DFT results

According to r2SCANh, Hf2 O9 Pb3 Ti1 (#123) (external pressure of 8 GPa) has a calculated smallest direct gap of 2.783 eV. According to hybrid DFT (HSE06), Al1 N1 (#187) (external pressure of 3 GPa) has a calculated smallest direct gap of 2.774 eV. In the lab, Al1 N1 (F-43m) shows a smallest direct gap of 5.93 eV (film, spectroscopic ellipsometry). At the GW (G0W0 from PBE) level, cubic BaF2 (Fm-3m) (+1.6% uniaxial strain along [111]) shows a calculated smallest direct gap of 9.576 eV. Experimentally, unstrained BaF2 (fluorite, Fm-3m) has a smallest direct gap of 11.0 eV (single crystal, Γ15-Γ1 interband transition, above exciton peak, reflection spectra). According to DFT (r2SCAN), Pt1 S2 (#186) has a calculated smallest direct gap of 1.132 eV. At the DFT (LDA) level, zinc-blende AlSb shows a calculated smallest direct gap of 1.584 eV. Experimentally, it has a smallest direct gap of 2.39 eV (zincblende, 0 K). At the hybrid DFT (HSE06) level, N2 Sr1 Zn2 (#164) shows a calculated smallest direct gap of 1.634 eV. In experiments on it, the band gap is 1.6 eV (powder). According to HSE06@PBE, Al1 Ga2 N3 (#156) (external pressure of 8 GPa) has a calculated smallest direct gap of 3.991 eV. In the lab, Al1 Ga2 N3 (alloy, P63mc) shows a band gap of 4.09 eV (film, photoluminescence peak). According to PBE0@PBE, 8H-ZnS (P63mc) has a calculated smallest direct gap of 4.175 eV. In experiments on it, the band gap is 3.83 eV (8H). At the HSE06@PBE level, Ge1 Mg2 O6 Sn1 (#146) shows a calculated smallest direct gap of 4.762 eV. At the BLYP level, O6 Pb2 Sn1 Ti1 (#225) (uniaxial [110] strain of -1%) shows a calculated smallest direct gap of 2.195 eV. At the DFT-PBEsol level, MoWO6 (Amm2) (-0.8% biaxial strain in the (001) plane) (remark: doubtful) shows a calculated smallest direct gap of 1.477 eV. At the DFT (LDA) level, In1 N3 Sc2 (#164) shows a calculated smallest direct gap of 2.014 eV. According to PBE0@PBE, Be1 Te4 Zn3 (#8) (+3% strain along the [001] axis, no transverse cell relaxation) has a calculated smallest direct gap of 2.911 eV. At the HSE03 level, a sheet of WMoTe4 (+1.2% biaxial strain in its plane) shows a calculated smallest direct gap of 1.390 eV. At the PBE0 level, Cs1 Ge2 I6 Rb1 (#6) shows a calculated smallest direct gap of 3.725 eV. At the DFT (LDA) level, zinc-blende AlAs (F-43m) (-4.5% biaxial strain in the (110) plane, other dimensions held) shows a calculated smallest direct gap of 2.550 eV. Experimentally, unstrained AlAs (zincblende, F-43m) has a smallest direct gap of 3.02 eV (300 K, earlier measurement quoted from literature).